Task: estimate the GGA-PBEsol result for ordered InP0.6As0.4 (space group Cm, #8) (+1.2% axial strain in the [010] direction).
Answer: average volume per atom 27 A^3/atom

Task: estimate the GGA-PBE result for Rb2Sn2O3 (space group R-3m, #166) ((0001) biaxial strain, ε = +1%) (remark: doubtful: the differences between the cells may be largely numerical noise or rounding).
Answer: effective mass of electrons 0.34 m_e

Q: What does RPBE give for fluorite-type CoSi2 (space group Fm-3m)?
A: The density of states at the Fermi energy is 0.357 states/eV per atom and the Fermi velocity averaged over the Fermi surface is 7.321 10⁵ m/s.

Q: What does PET-OMat-S (machine-learned potential) give for cubic LaAlO3 ((111) biaxial strain, ε = +2%)?
A: The average volume per atom is 11 A^3/atom.
As measured, unstrained LaAlO3 (Pm-3m) has a volume of 11.11 Å³/atom (diffraction).